First-principles data

Crystal & Space group & Case & measured & Functional & Remark & Volume [Å³/atom] \\
\hline
FrPtF$_6$ & R$\bar{3}$m, No. 166 & -1% biaxial strain in the (0001) plane & - & r2SCAN meta-GGA & doubtful: two programs disagree under PBEsol & 18.9 \\
Cu$_2$Sc$_2$STe$_3$ & C2, No. 5 & +0.5% biaxial strain in the (100) plane & - & DFT (PBEsol) & - & 22.4 \\
FeCo2NiB2 & Fmm2 & - & - & HSE06 hybrid DFT & - & 9.1 \\
HfRuCoSi & F$\bar{4}$3m, No. 216 & - & - & r2SCAN meta-GGA & - & 13.9 \\
SrPbCu$_2$P$_2$ & P$\bar{3}$m1, No. 164 & - & - & PET-OMat-S (machine-learned potential) & - & 20.6 \\
SrGaAlS$_4$ & P4/nbm, No. 125 & - & - & mBEEF & - & 24.0 \\
Sb$_4$Se$_3$ & Pnma, No. 62 & at 1.5 GPa & - & r2SCAN+D3(BJ) & - & 29.7 \\
In$_3$AlSe$_6$ & Cm, No. 8 & - & - & r2SCAN+D4 & - & 26.1 \\
Hg$_2$SnGeP$_4$ & I$\bar{4}$, No. 82 & - & - & HSE06 hybrid DFT & - & 23.8 \\
RuNi & R$\bar{3}$m, No. 166 & - & - & TM & - & 12.2 \\
FeIr2Mg3 & P4/mmm & - & - & MACE-MPA-0 (machine-learned potential) & not the ground state & 15.2 \\
TiV$_2$Ru & F$\bar{4}$3m, No. 216 & at 6 GPa & - & DFT (PBEsol) & - & 13.2 \\
Pd2CuSn2 & C2/m & - & - & DFT (PBEsol) & - & 18.1 \\
ScAgCuZn & F-43m & - & - & HSEsol & - & 15.8 \\
AgPdCuSn & I$\bar{4}$m2, No. 119 & - & - & rev-vdW-DF2 & - & 16.9 \\
cassiterite (stannic oxide) & - & - & volume 11.92 Å³/atom (diffraction) & SCAN & - & 12.1 \\